{"compound": "CsGaGeSeS3", "space_group": "P1", "method": "DFT (PBEsol)", "incompressibility [GPa]": 25}
{"compound": "LaY2LuO6 (lanthanum yttrium lutetium oxide)", "space_group": "P3m1", "method": "DFT (r2SCAN)", "remark": "doubtful", "hole effective mass (harmonic mean over directions) [m_e]": 1.435}
{"compound": "CaLa2Au", "space_group": "R-3m", "method": "hybrid DFT (HSE06)", "Debye temperature (elastic) [K]": 102.7}
{"compound": "TiMoInC (titanium molybdenum indium carbide)", "space_group": "P-6m2", "method": "DFT (PBEsol)", "mean atomic volume [Å^3/atom]": 14.3}
{"compound": "K2ThBr6 (potassium thorium bromide)", "space_group": "P-31m", "system": "uniaxially strained by -1% along [11-20]", "method": "HSEsol", "calculated bandgap [eV]": 5.55}
{"compound": "Zr3NbN4", "space_group": "Pm-3m", "method": "RPA@r2SCAN", "remark": "doubtful: the cell and its end members may not have kept one structure", "ΔH_mix relative to ZrN (Fm-3m) and NbN (Fm-3m) [meV atom⁻¹]": 2.760}
{"compound": "hafnium germanate", "space_group": "I-4m2", "method": "DFT (PBEsol)", "incompressibility [GPa]": 185, "experiment": "HfGeO4 (I41/a): bulk modulus 242 GPa (high-pressure angle-dispersive powder X-ray diffraction)"}
{"compound": "ZrNbSi2 (zirconium niobium silicide)", "space_group": "P2_1/m", "method": "PET-OMat-S (machine-learned potential)", "lowest zone-center optical phonon frequency (negative if imaginary) [cm^-1]": 146.7}
{"compound": "gallium niobate", "space_group": "C2/m", "method": "MACE-MPA-0 (machine-learned potential)", "mean atomic volume [Å^3/atom]": 13.0, "experiment": "GaNbO4 (C2): volume 12.59 Å³/atom (diffraction)"}
{"compound": "LaBi2O4Br", "space_group": "P4/mmm", "system": "uniaxially strained by +0.8% along [100]", "method": "DD-r2SCANH", "calculated bandgap [eV]": 2.56}
{"compound": "TaAg2In", "space_group": "P4mm", "method": "PET-OMAD-S (machine-learned potential)", "remark": "without LO-TO splitting", "maximum zone-center phonon frequency (no LO-TO splitting) [cm^-1]": 177}
{"compound": "Ta-Mo compound TaMo5", "space_group": "P-1", "method": "DFT (PBEsol)", "mean atomic volume [Å^3/atom]": 15.7}
{"compound": "Rh-In compound Rh2In3", "space_group": "P-3m1", "method": "SCAN+rVV10", "E_f [eV atom⁻¹]": -0.43}
{"compound": "Mo2VN3 (molybdenum vanadium nitride)", "space_group": "Amm2", "method": "SevenNet-0 (machine-learned potential)", "mean atomic volume [Å^3/atom]": 9.9}
{"compound": "Cd5MgS4Se2", "space_group": "Pmm2", "method": "DFT-LDA", "calculated direct band gap [eV]": 1.035}
{"compound": "CsCd4P2As", "space_group": "P4/mmm", "method": "PBEsol+D3(BJ)", "E_f [eV atom⁻¹]": -0.16}
{"compound": "Ti-Ir compound TiIr", "space_group": "Cmmm", "method": "DFT (r2SCAN)", "near-Fermi-level density of states (DOS, window half-width ≈ 0.4 eV) [states/eV per atom]": 0.660, "polarization-averaged intraband plasma energy [eV]": 4.293, "mean ρ0 × λ over crystal directions [10⁻¹⁶ Ω m²]": 11.57}
{"compound": "Y-Hf-Cu compound YHfCu2", "space_group": "P4/mmm", "method": "hybrid DFT (HSE06)", "calculated bandgap [eV]": 0.00}
{"compound": "Sc2In2AlN5", "space_group": "R3m", "method": "r2SCAN+D3(BJ)", "average electron effective mass [m_e]": 0.64}
{"compound": "Al4Se3S3", "space_group": "Cm", "system": "under uniaxial strain of +1% in the [001] direction, other dimensions fixed", "method": "PET-OMAD-S+D3(BJ) (machine-learned potential)", "lowest zone-center optical phonon frequency (negative if imaginary) [cm^-1]": 45.62}
{"compound": "Nb7Ge", "space_group": "Pm-3", "method": "hybrid DFT (HSE06)", "lowest zone-center optical phonon frequency (negative if imaginary) [cm^-1]": 120.0}
{"compound": "Cd2ZnS2Te", "space_group": "P3m1", "method": "hybrid DFT (HSE06)", "lowest zone-center optical phonon frequency (negative if imaginary) [cm^-1]": 34.72}
{"compound": "MgCd2Zn2Te5 (magnesium cadmium zinc telluride)", "space_group": "I-4m2", "method": "DFT (PBEsol)", "E_f [eV atom⁻¹]": -0.46}
{"compound": "CsRb2InCl4", "space_group": "P2/m", "method": "DFT (r2SCAN)", "E_f [eV atom⁻¹]": -1.89}